Task: estimate the r2SCAN result for In2SnTeO8 [Cmmm] (at p = 4 GPa).
Answer: volume 12 Å³ per atom

Q: What does LDA give for SrZn2AlSi [I4mm] (remark: doubtful: it includes the strain energy of another functional's geometry)?
A: The energy of formation is -0.3 eV per atom.

Q: What does HSE06 give for Ga2AlBP4 [P3m1]?
A: The calculated smallest direct gap is 1.398 eV.

Task: estimate the LDA result for the cadmium magnesium telluride Cd3Mg2Te5 [Imm2].
Answer: calculated band gap 1.2 eV
Measurements on Cd0.6Mg0.4Te (alloy, F-43m) find a band gap of 2.35 eV (film, 5 K).

Task: estimate the r2SCAN result for the Zr-Mo-Mg compound Zr2MoMg [P4/mmm].
Answer: resistivity times mean free path, ρλ (in the basal plane) 11.46 10⁻¹⁶ Ω m² and resistivity times mean free path, ρλ (along c) 15.11 10⁻¹⁶ Ω m²

Task: estimate the r2SCAN result for ZrCu2Ge2 [I4/mmm].
Answer: lattice constant a 3.816 Å, lattice constant c 10.58 Å, density 7.837 g/cm³ and mean distance to the nearest neighbour 2.506 Å

Task: estimate the HSE06 result for ε-FeSi [P213] (+1% biaxial strain in the (001) plane).
Answer: calculated smallest direct gap 1.517 eV, energy relative to the unstrained cell 3.294 meV/atom and mean in-plane stress, positive in tension 5.116 GPa
In the lab, unstrained FeSi (cubic FeSi (B20), P213) shows a smallest direct gap of 0.07 eV (single crystal, 7 K, spectroscopic ellipsometry).

Q: What does PBEsol give for the palladium telluride Pd8Te [I4/mmm]?
A: The bulk modulus is 187 GPa.

Q: What does MS-PBEl give for rutile VO2 [P42/mnm] (at 2.5 GPa)?
A: The volume is 10 Å³ per atom.
In the lab, VO2 (P42/mnm) at ambient pressure shows a volume of 9.77 Å³/atom (diffraction).

Task: estimate the r2SCAN+D4 result for CuAlS2 (copper aluminum disulfide) [P4_2/m].
Answer: highest zone-centre vibration of the computed cell 517.0 cm⁻¹

Q: What does HISS give for the W-Sn compound WSn [I4/mmm]?
A: The calculated band gap is 0.0 eV.

Task: estimate the evGW@r2SCAN result for InSbSe3 [Cmc2_1] (+3% strain along the [100] axis, no transverse cell relaxation).
Answer: calculated band gap 0.6 eV
In experiments on unstrained InSbSe3 (α, orthorhombic), the band gap is 1.1 eV.

Q: What does r2SCAN+D3(BJ) give for the zirconium titanium vanadium sulfide ZrTiVS6 [Cm] (in the ZrTiSnS6 lattice)?
A: The largest spin moment on one atom is 1.109 μB.

Q: What does PBEsol give for the Cu-Ga compound Cu7Ga [Fm-3m] (in the Cu7Si lattice)?
A: The resistivity at 300 K is 3 μΩ cm.

Q: What does LDA give for the rubidium manganese selenide RbMnSe2 [I-4m2]?
A: The density of states within about 0.2 eV of the Fermi level is 0.429 states/eV per atom, the mean Fermi velocity is 3.259 10⁵ m/s, the spin polarisation near the Fermi level is 100 % and the largest spin moment on one atom is 4.018 μB.

Task: estimate the Stillinger-Weber (force field) result for the cadmium mercury sulfide CdHgS2 [R3m] (at p = 1.5 GPa).
Answer: lowest optical phonon at the zone centre (negative if imaginary) 44.93 cm⁻¹

Task: estimate the HSE06 result for La3P2O [Immm].
Answer: elastic Debye temperature 335.8 K

Q: What does PET-OMAD-S (machine-learned potential) give for wurtzite ZnO [P63mc] (-1% biaxial strain in the (10-10) plane)?
A: The volume is 12 Å³ per atom.
In experiments on unstrained ZnO (P63mc), the volume is 11.80 Å³/atom (diffraction).

Q: What does r2SCAN+SOC give for the In-Al-Bi compound In3AlBi4 [Pm]?
A: The density of states within about 0.2 eV of the Fermi level is 0.057 states/eV per atom.

Task: estimate the optB88-vdW result for the lanthanum tin selenide La2SnSe [R-3m].
Answer: density of states within about 0.2 eV of the Fermi level 0.388 states/eV per atom and mean Fermi velocity 3.787 10⁵ m/s

Q: What does HSE06 give for HfSiO4 [I41/amd] (+1% biaxial strain in the (110) plane)?
A: The strain normal to the (110) plane is -1.153 %.

Q: What does r2SCAN+D3(BJ) give for SnZr3SeTe7 [Pm]?
A: The energy of formation is -0.9 eV per atom.

Q: What does HSE06 give for the copper zinc gallium sulfide CuZn2GaS4 [I-4]?
A: The calculated smallest direct gap is 2.461 eV.

Q: What does MACE-MPA-0 (machine-learned potential) give for the scandium aluminum tungsten oxide ScAlWO6 [P-31c]?
A: The bulk modulus is 162 GPa.